DFT results

iron silicide FeSi2 (space group P4/mmm, tetragonal)
functional: GAM
mean atomic volume: 11.7 Å³ per atom
experimental value: volume = 12.88 Å³/atom (diffraction)

SnGeSTe (space group Pm), -1% biaxial strain in the (100) plane
functional: PBEsol
mean atomic volume: 26.7 Å³ per atom

Pd2InAl intermetallic (space group Fm-3m, cubic)
functional: SCAN
mean atomic volume: 15.6 Å³ per atom

ScPdAgZn intermetallic (space group F-43m, cubic)
functional: HSE03+SOC
mean atomic volume: 16.9 Å³ per atom

LiZr3 intermetallic (space group Pmmn, orthorhombic)
functional: PBEsol
mean atomic volume: 20.6 Å³ per atom

Nb6VPt intermetallic (space group Pm-3, cubic)
functional: r2SCAN
mean atomic volume: 17.3 Å³ per atom

strontium indium arsenide Sr3In2As4 (space group C2/m, monoclinic)
functional: CAM-B3LYP
mean atomic volume: 31.4 Å³ per atom

CsAcSe2 (space group P63/mmc), +0.8% biaxial strain in the (11-20) plane
functional: TPSS
mean atomic volume: 39.6 Å³ per atom

InAlP2 (space group P3m1)
functional: GFN1-xTB (tight binding)
mean atomic volume: 23.8 Å³ per atom

Ti2Ni intermetallic (space group I4/mcm, tetragonal)
functional: HSE12s
mean atomic volume: 14.6 Å³ per atom
experimental value: Ti2Ni (Fd-3m): volume = 15.11 Å³/atom (diffraction)

Ru2PtNi intermetallic (space group Cmmm, orthorhombic), under biaxial strain of +0.8% in the (100) plane
functional: LAK
mean atomic volume: 14.0 Å³ per atom

HfMoV4 intermetallic (space group F-43m, cubic)
functional: TM
mean atomic volume: 15.0 Å³ per atom

tantalum cobalt boride TaCo2B4 (space group Immm, orthorhombic)
functional: HSE06
mean atomic volume: 8.2 Å³ per atom

tin germanide SnGe4 (space group R3m, rhombohedral), at 6 GPa
functional: BLYP
mean atomic volume: 25.5 Å³ per atom

chalcopyrite MgSiN2
functional: r2SCAN
mean atomic volume: 10.5 Å³ per atom

strontium nickel copper silicide SrNiCuSi (space group P-6m2, hexagonal)
functional: PBEsol
mean atomic volume: 18.5 Å³ per atom

RhAl7 (space group P4/mmm)
functional: HSEsol
mean atomic volume: 15.0 Å³ per atom

Hg3MgSeTe3 (space group Pmm2, orthorhombic)
functional: PET-MAD-S 1.6+D3(BJ) (machine-learned potential)
mean atomic volume: 33.0 Å³ per atom

Cu3Au-type PtCu3, ε_[110] = +1%, uniaxial
functional: PBEsol
mean atomic volume: 12.4 Å³ per atom

NbOClBr2 (space group C2, monoclinic)
functional: rVV10
mean atomic volume: 25.1 Å³ per atom

WC-type ZrS (space group P-6m2)
functional: PBEsol
mean atomic volume: 17.3 Å³ per atom
experimental value: ZrS (P4/nmm): volume = 19.88 Å³/atom (diffraction)

TiTa4 (space group R-3m), -1.2% biaxial strain in the (0001) plane
functional: r2SCAN+SOC
mean atomic volume: 17.6 Å³ per atom

TaNbW2Mo8 (space group P-1)
functional: r2SCAN+SOC
mean atomic volume: 16.0 Å³ per atom

cadmium tin zinc telluride CdSnZn2Te4 (space group I-4, tetragonal), ε_[001] = +0.75%, uniaxial
functional: r2SCAN+D3(BJ)-ATM
mean atomic volume: 33.7 Å³ per atom

Al2PSb (space group R3m), at 3 GPa
functional: PBEsol
mean atomic volume: 23.6 Å³ per atom

TiNbMoGa intermetallic (space group P4mm, tetragonal)
functional: HSE06
mean atomic volume: 16.0 Å³ per atom

V2ZnPd5 intermetallic (space group I4/mmm, tetragonal)
functional: PBEsol
mean atomic volume: 14.1 Å³ per atom

tungsten nitride WN (space group P63mc, hexagonal)
functional: PBEsol
mean atomic volume: 11.5 Å³ per atom
experimental value: WN (P-6m2): volume = 10.23 Å³/atom (diffraction)

Ti5In intermetallic (space group P-62m, hexagonal), under biaxial strain of -0.5% in the (0001) plane
functional: SevenNet-l3i5 (machine-learned potential)
mean atomic volume: 18.1 Å³ per atom

3R-CuInO2
functional: WC
mean atomic volume: 13.9 Å³ per atom
experimental value: volume = 13.60 Å³/atom (diffraction)

PdGe (space group P213), at 15 GPa
functional: PBEsol
mean atomic volume: 14.1 Å³ per atom
experimental value: PdGe (Pnma) at ambient pressure: volume = 15.75 Å³/atom (diffraction)

mercury sulfide HgS (space group P63mc, hexagonal)
functional: PET-OMat-S (machine-learned potential)
mean atomic volume: 27.0 Å³ per atom
experimental value: HgS (F-43m): volume = 25.05 Å³/atom (diffraction)